When zinc blende AlAs is calculated with PBE+D3, the static dielectric constant is 11.3. When AlAs (F-43m) is measured, the static permittivity is 10.06 (zincblende).
When Mn3Al in I4/mmm is calculated with DFT-PBEsol, the volume is 12.0 Å³/atom.
When MgCdSSe in R3m (on the lattice of MgPbSSe) is calculated with revPBE, the calculated smallest direct gap is 0.795 eV.
We ran BLYP on Li4NbO4 in I4/m (remark: doubtful: it includes the strain energy of another functional's geometry) and found that its formation energy is -2.34 eV/atom.
We ran r2SCAN+D3(BJ) on CuSe2O5 in C2/c ((010) in-plane biaxial strain of -1.5%) (remark: not the ground state) and found that its largest spin moment on one atom is 0.647 μB, its energy relative to the unstrained cell is 1.348 meV/atom and its mean in-plane stress, positive in tension is -0.840 GPa. In the lab, unstrained CuSe2O5 (monoclinic, C2/c) shows an ordered moment of 0.52 μB (single crystal, for Cu, 6 K, single-crystal neutron diffraction).
We ran PET-OMat-S+D3(BJ) (machine-learned potential) on GeSi5N8 in I-4 and found that its formation energy is -1.03 eV/atom.
When FeLi2O2 in P-3m1 is calculated with DFT-PBE (remark: doubtful: it includes the strain energy of another functional's geometry), the formation energy is -1.45 eV/atom.
We ran DFT-PBE on TlCu2Se2 in I4/mmm ((100) in-plane biaxial strain of +2.4%, no out-of-plane cell relaxation) and found that its calculated band gap is 0.00 eV.
When Ge3Si5 in Pmm2 ((001) in-plane biaxial strain of +4.5%, no out-of-plane cell relaxation) is calculated with Tersoff (force field) (remark: without LO-TO splitting), the highest zone-center phonon frequency is 452 cm-1.
When Ti6CP5 in P2/m is calculated with SevenNet-l3i5 (machine-learned potential), the bulk modulus is 143 GPa.
When Sn2Zr2S7Se in P3m1 is calculated with r2SCAN+rVV10, the volume is 23.4 Å³/atom.
When LiCl in P6_3mc ((0001) in-plane biaxial strain of -0.8%) is calculated with GW (G₀W₀@LDA), the calculated band gap is 8.94 eV. Experiment gives unstrained LiCl (rock-salt, Fm-3m) a band gap of 9.5 eV (approximate).
When V2SeS in Imm2 is calculated with PET-MAD-S 1.6 (machine-learned potential), the shear modulus (Hill average) is 79.46 GPa, the Young's modulus (Hill average) is 201.9 GPa, the Poisson's ratio (Hill average) is 0.271, the longitudinal speed of sound in a polycrystal is 6.418 km/s, the transverse speed of sound in a polycrystal is 3.599 km/s and the elastic Debye temperature is 490.1 K.
When a sheet of NiO (in-plane uniaxial ε = -2.4%, ⊥ shortest lattice translation) is calculated with DFT-PBEsol, the calculated band gap is 0.00 eV.
We ran GFN1-xTB (tight binding) on GeSi3 in Cm (uniaxial [100] strain of +0.75%) and found that its volume is 22.6 Å³/atom.
When TiHfO4 in P-4m2 is calculated with GW (G₀W₀@PBE), the calculated smallest direct gap is 3.951 eV.